Calculated properties

Q: What does r²SCAN+rVV10 give for Pb_{Al} in GaAlB4N6 (Cm) (1 in 6) (remark: doubtful: it includes the strain energy of another functional's geometry)?
A: The substitution energy is 10.4 eV.

Q: What does PBE0@PBE give for tetragonal AGS(110) (4.1 Å film)?
A: The calculated smallest direct gap is 4.602 eV.
Measurements on bulk AgGaS2 (I-42d) find a band gap of 2.7 eV (77 K, photoluminescence excitation).

Task: estimate the DFT-PBE result for a neutral S vacancy in a sheet of ZrS2 (36-atom cell) (remark: doubtful).
Answer: net spin moment of the cell 0.488 μB and largest spin moment on one atom 0.051 μB

Task: estimate the DFT-r2SCAN result for β-cuprous mercuric iodide (I-42m).
Answer: formation energy -0.4 eV per atom

Task: estimate the rev-vdW-DF2 result for alpha-tungsten.
Answer: volume 16 Å³ per atom
Measurements on it find a volume of 15.85 Å³/atom (298 K, diffraction).

Task: estimate the DFT-PBEsol result for monoclinic AlGaO3 (C2/m).
Answer: density 4.768 g/cm³, mean distance to the nearest neighbour 1.807 Å, lattice constant a 12.11 Å, lattice constant b 2.996 Å, lattice constant c 5.713 Å and β of the conventional cell 103.5 °

Task: estimate the DFT-PBEsol result for neutral V_{Hf} (site 2 of 2) in Hf2ZrSnO8 (Pmmm) (24-atom cell).
Answer: net spin moment of the cell 3.999 μB and largest spin moment on one atom 0.627 μB

Task: estimate the DFT-PBEsol result for TiNiGa(10-10) (P-62m) (17.4 Å film).
Answer: density of states within about 0.2 eV of the Fermi level 0.768 states/eV per atom

Q: What does rev-vdW-DF2 give for Ge2SSe (P21/m)?
A: The mean spacing of the layers is 5.396 Å.

Task: estimate the DFT-r2SCAN result for Al4HfZrC5 (R3m).
Answer: density of states within about 0.4 eV of the Fermi level 0.138 states/eV per atom

Task: estimate the DFT-r2SCAN result for Cu_{Mg} in rocksalt magnesia (1 in 16).
Answer: net spin moment of the cell 0.999 μB and largest spin moment on one atom 0.644 μB

Task: estimate the rev-vdW-DF2 result for Nb_{Ta} (next to 6 Te) in TaSTe (P-6m2) (12.5% Nb) (remark: doubtful: the cells may differ in a second way, such as a distortion that only some of them made, so their differences needn't come from the stated change).
Answer: lattice constant a 3.421 Å, lattice constant c 13.31 Å, mean distance from the doped site to its 6 nearest neighbours 2.824 Å and change in volume per atom 0.055 %